{"formula": "ordered InSb₀.₅As₀.₅", "sg": "P-4m2", "xc": "DFT (PBEsol)", "lattice constant a [Å]": 4.463, "lattice constant c [Å]": 6.298}
{"formula": "bcc tantalum", "case": "Zr substitutional, doped with 12.5% zirconium", "xc": "DFT (PBEsol)", "lattice constant a [Å]": 3.307, "mean distance between the dopant and its 8 nearest neighbours [Å]": 2.864, "relative change in volume per atom [%]": 2.310}
{"formula": "tantalum diselenide", "sg": "P6₃/mmc", "xc": "PBE+D3(BJ)", "lattice constant a [Å]": 3.426, "lattice constant c [Å]": 12.35, "ρ [g/cm^3]": 8.970, "average nearest-neighbor distance ⟨d_NN⟩ [Å]": 2.594, "average interlayer spacing [Å]": 6.173, "experimental value": "a = 3.43, c = 12.71 Å (2H), density = 8.66 g/cm³ (2H)"}
{"formula": "diniobium carbide", "sg": "Pnma", "xc": "DFT (PBEsol)", "lattice constant a [Å]": 10.86, "length of lattice vector b [Å]": 3.071, "lattice constant c [Å]": 4.946}
{"formula": "ordered Sc₀.₈In₀.₂N", "sg": "C2/m", "xc": "DFT (PBE)", "lattice constant a [Å]": 10.65, "length of lattice vector b [Å]": 3.225, "lattice constant c [Å]": 7.871}
{"formula": "NbV₃O₈", "sg": "C2/m", "xc": "DFT (PBEsol)", "lattice constant a [Å]": 9.206, "length of lattice vector b [Å]": 5.756, "lattice constant c [Å]": 4.616}
{"formula": "ordered Sn₀.₅Ge₀.₅P₂O₇", "sg": "P1", "case": "Si-on-P substitution (site 3 of 4), doped with 25% silicon", "xc": "DFT (PBE)", "lattice constant a [Å]": 5.029, "length of lattice vector b [Å]": 6.944, "lattice constant c [Å]": 8.556, "mean distance between the dopant and its 4 nearest neighbours [Å]": 1.629, "relative change in volume per atom [%]": 3.749}
{"formula": "Fe₂Pt₃PdNi₂", "sg": "Cmmm", "case": "Au-on-Pt substitution (next to 4 Fe, 4 Ni and 4 Pt), doped with 8.33% gold", "xc": "DFT (PBE)", "lattice constant a [Å]": 7.357, "length of lattice vector b [Å]": 7.713, "lattice constant c [Å]": 3.888, "mean distance between the dopant and its 12 nearest neighbours [Å]": 2.727, "relative change in volume per atom [%]": 0.485}
{"formula": "PdAu", "sg": "R-3m", "case": "Pt-on-Au substitution, biaxial ε_∥ = +1% in (0001) ({111} in cubic indices), 12.5% Pt", "xc": "DFT (PBEsol)", "lattice constant a [Å]": 2.846, "lattice constant c [Å]": 13.52, "mean distance between the dopant and its 12 nearest neighbours [Å]": 2.808, "relative change in volume per atom [%]": -0.429}
{"formula": "ordered Hf₀.₂₅Zr₀.₇₅", "sg": "P6₃/mmc", "case": "Na-on-Zr substitution, doped with 5.56% sodium", "xc": "DFT (PBEsol)", "lattice constant a [Å]": 6.370, "lattice constant c [Å]": 5.078, "mean distance between the dopant and its 12 nearest neighbours [Å]": 3.191, "relative change in volume per atom [%]": 0.223}
{"formula": "ordered W₀.₂₅Mo₀.₇₅S₂", "sg": "P-6m2", "case": "As-on-S substitution (site 4 of 4), sublattice concentration 1/24", "xc": "rVV10", "lattice constant a [Å]": 3.225, "lattice constant c [Å]": 24.81, "mean distance between the dopant and its 3 nearest neighbours [Å]": 2.575, "relative change in volume per atom [%]": 0.353}
{"formula": "YScSiO5", "sg": "C2", "xc": "r2SCAN meta-GGA", "lattice constant a [Å]": 14.02, "length of lattice vector b [Å]": 6.570, "lattice constant c [Å]": 10.25, "β (conventional cell) [°]": 121.6}
{"formula": "HfSiC2", "sg": "P3m1", "case": "P substituting for C (site 6 of 6), 16.7% P", "xc": "DFT (PBE)", "lattice constant a [Å]": 3.388, "lattice constant c [Å]": 17.56, "mean distance between the dopant and its 4 nearest neighbours [Å]": 2.357, "relative change in volume per atom [%]": 9.184}
{"formula": "YScInN3", "sg": "P3m1", "xc": "DFT (PBEsol)", "lattice constant a [Å]": 3.321, "lattice constant c [Å]": 7.946}
{"formula": "CaBe2Ge2", "sg": "P4/nmm", "xc": "DFT (PBE)", "lattice constant a [Å]": 4.041, "lattice constant c [Å]": 9.891, "ρ [g/cm^3]": 4.181, "average nearest-neighbor distance ⟨d_NN⟩ [Å]": 2.501, "min. internuclear distance [Å]": 2.303, "experimental value": "a = 4.02, c = 9.92 Å (diffraction), density = 4.21 g/cm³ (CaBe2Ge2 type, X-ray diffraction)"}
{"formula": "NbW₃Se₈", "sg": "Pmm2", "xc": "r2SCAN+D3(BJ)", "lattice constant a [Å]": 3.338, "length of lattice vector b [Å]": 12.94, "lattice constant c [Å]": 5.784}
{"formula": "Ca3NbO4", "sg": "Pm-3m", "case": "Na substituting for Ca, 1 in 12", "xc": "DFT (PBEsol)", "lattice constant a [Å]": 4.611, "mean distance between the dopant and its 6 nearest neighbours [Å]": 2.318, "relative change in volume per atom [%]": -0.998}
{"formula": "tungsten ditelluride", "case": "ultrathin sheet", "xc": "DFT (PBEsol)", "lattice constant a [Å]": 3.495, "average nearest-neighbor distance ⟨d_NN⟩ [Å]": 2.711, "vertical distance between the top and bottom atoms [Å]": 3.622, "average nearest-neighbor distance around Te (CN = 3) [Å]": 2.711}
{"formula": "TaNb₂C₃", "sg": "P2/m", "case": "W-on-Ta substitution, sublattice concentration 1/4", "xc": "DFT (PBEsol)", "lattice constant a [Å]": 5.437, "length of lattice vector b [Å]": 3.137, "lattice constant c [Å]": 7.684, "mean distance between the dopant and its 6 nearest neighbours [Å]": 2.201, "relative change in volume per atom [%]": -0.622}
{"formula": "Ti₄Al₂CN", "sg": "P-3m1", "case": "Ga-on-Al substitution, doped with 12.5% gallium", "xc": "DFT (PBEsol)", "lattice constant a [Å]": 3.007, "lattice constant c [Å]": 13.51, "mean distance between the dopant and its 12 nearest neighbours [Å]": 2.914, "relative change in volume per atom [%]": -0.243}
{"formula": "ZrTi₂N₃", "sg": "I4/mmm", "xc": "DFT (PBEsol)", "lattice constant a [Å]": 3.078, "lattice constant c [Å]": 13.00, "ρ [g/cm^3]": 6.173, "average nearest-neighbor distance ⟨d_NN⟩ [Å]": 2.085, "min. internuclear distance [Å]": 2.040}
{"formula": "lithium zinc niobate", "sg": "P4₁22", "case": "Ti-on-Nb substitution, sublattice concentration 1/4", "xc": "DFT (PBEsol)", "lattice constant a [Å]": 6.038, "lattice constant c [Å]": 8.314, "mean distance between the dopant and its 6 nearest neighbours [Å]": 1.977, "relative change in volume per atom [%]": -1.252}
{"formula": "ordered Hf₀.₂₅Zr₀.₅Ti₀.₂₅O₂", "sg": "C222", "case": "vanadium-on-Zr substitution, doped with 16.7% vanadium", "xc": "DFT (PBEsol)", "lattice constant a [Å]": 5.530, "length of lattice vector b [Å]": 10.29, "lattice constant c [Å]": 5.535, "mean distance between the dopant and its 6 nearest neighbours [Å]": 1.959, "relative change in volume per atom [%]": -2.002}
{"formula": "ordered In₀.₂₅Ga₀.₇₅As", "sg": "Amm2", "case": "Sn-on-In substitution, sublattice concentration 1/4", "xc": "r2SCAN meta-GGA", "lattice constant a [Å]": 4.097, "length of lattice vector b [Å]": 8.227, "lattice constant c [Å]": 11.60, "mean distance between the dopant and its 4 nearest neighbours [Å]": 2.612, "relative change in volume per atom [%]": 1.098}